Computed values

| Formula | Space group | System | Theory | Calculated bandgap [eV] | expt. |
|---|---|---|---|---|---|
| TaMo2Ni | R-3m | - | r2SCAN | 0.00 | - |
| Ta2W3 | R-3m | - | r²SCAN-L | 0.00 | - |
| Ga4AlP3Sb2 | Imm2 | - | SG4 | 0.43 | - |
| CdBi2 | P-3m1 | - | HSE06 | 0.00 | - |
| BaTi2InO6 | Cm | - | HSE06 | 1.13 | - |
| ScGe2SbTe5 | P3m1 | P = 2 GPa | TASK | 0.23 | - |
| Sc2Fe2CoAl | C2/m | +2% biaxial strain in the (100) plane | PBEsol+DMFT | 0.00 | - |
| ZrV3O8 | Cm | - | HSE06 | 1.99 | - |
| CuFeBr2I2 | C2 | - | HSE06 | 2.03 | - |
| C8H8ClNO6 | P-1 | at 2 GPa | r²SCAN+rVV10 | 2.67 | - |
| Bi2S3 (bismuth sulfide) | P31c | -1.6% equibiaxial strain in (0001) | GLLB-SC | 2.14 | unstrained Bi2S3 (Pnma): band gap = 1.3 eV (298 K) |
| C14H8Se2 | P21/c | P = 6 GPa | rVV10 | 1.90 | - |
| Y2Pt3PdAl2 | P3m1 | - | LDA | 0.00 | - |
| HfWO5 | Pm | - | HSE06@PBE | 3.21 | - |
| Cd2Hg2Te3S | P1 | -3% uniaxial strain parallel to [001] | HSE03 | 0.52 | - |
| Ti3Mo5 | P4/mmm | - | vdW-DF-cx | 0.00 | - |
| Zr4HfSiN2 | P-6m2 | using the Ti4HfSiN2 cell parameters | LDA | 0.00 | - |
| BaSrAl4Te4Se4 | C222 | - | TASK | 3.58 | - |
| InTa3Bi5 | P6/mmm | -3% equibiaxial strain in (10-10) | LDA | 0.00 | - |
| ZrTi2SnTe8 | P2 | - | LDA | 0.00 | - |
| Pb3SnHgSe5 | R3m | - | HSE06 | 0.67 | - |
| NbWCu2Al4 | C2 | - | HSE12s | 0.00 | - |
| Ni3GeS4 | Pmm2 | - | r²SCAN+rVV10 | 0.00 | - |
| ScSb (scandium antimonide) | P63/mmc | atoms initially in the NiAs-type arrangement | HSE06 | 0.00 | - |
| AgCd2GaS4 | Pmn21 | (001) biaxial strain, ε∥ = -4.5%, ε⊥ = 0 | DD-RSH-CAM | 2.75 | unstrained AgCd2GaS4 (Pmn21): band gap = 2.15 eV (300 K) |
| Cs2CuIrCl6 | Fm-3m | - | HSE06 | 2.01 | - |
| ScCN2F | Cmcm | - | HSE06 | 3.14 | - |
| Mg2SiGe2 | R3m | - | LDA | 0.00 | - |
| Zr2AgNi3In2 | P-4m2 | - | PBEsol | 0.00 | - |
| In2Ga3AlAs6 | C222 | +1.5% equibiaxial strain in (001) | Hartree-Fock | 6.54 | - |
| Mn2S3 | R-3c | at 3 GPa | r2SCAN | 0.00 | - |
| Mn2HfZr2S8 | C2/m | - | r2SCAN | 0.50 | - |